Simulation summary

With DFT-LDA, we obtain for rhombohedral Si3Ge2 [#166] a heat of formation of 0.54 eV/atom. Calculations on orthorhombic ruthenium nickel silicide (RuNi3Si8) [#65] with DFT (PBEsol) yield a cell parameter a of 7.739 Å, a b lattice parameter of 10.86 Å, a unit cell dimension c of 3.841 Å, a density of 5.160 g/cm³, a mean nearest-neighbor separation of 2.345 Å and a shortest Ru–neighbor distance in the first coordination shell of 2.386 Å. Calculations on trigonal intermetallic Au7In3Sn2Bi3 [#156] (biaxially strained by -1% in the (0001) plane) with PET-MAD-S 1.6 (machine-learned potential) yield a V/N of 24.5 Å3/atom. With DFT (PBE), we obtain for orthorhombic sodium platinum oxide (Na2PtO2) [#71] ((001)-plane biaxial strain: +2.4%, cell clamped out of plane) (remark: without LO-TO splitting) an ω_max(Γ) of 516 cm-1. With HSE06 hybrid DFT, we obtain for anatase TiO2 a calculated Eg of 3.57 eV. Measurements on it find a band gap of 3.15 eV (anatase). Calculations on zinc-blende InSb [F-43m] with PET-MAD-S 1.6 (machine-learned potential) (remark: without LO-TO splitting) yield an ω_max(Γ) of 175 cm-1. Experimentally, it has a highest zone-centre phonon of 180 cm⁻¹ (zinc blende, Raman spectroscopy). With DFT (PBEsol), we obtain for hexagonal intermetallic Sc4CdPb [#187] (uniaxial [1-100] strain of +2%) an average transverse strain of -0.652 %. Calculations on trigonal WMoS3Se [#156] (biaxially strained by -1.5% in the (0001) plane) with GFN1-xTB (tight binding) yield a strain-induced change in total energy of 5.229 meV/atom and a ⟨σ∥⟩ (tension positive) of -3.224 GPa.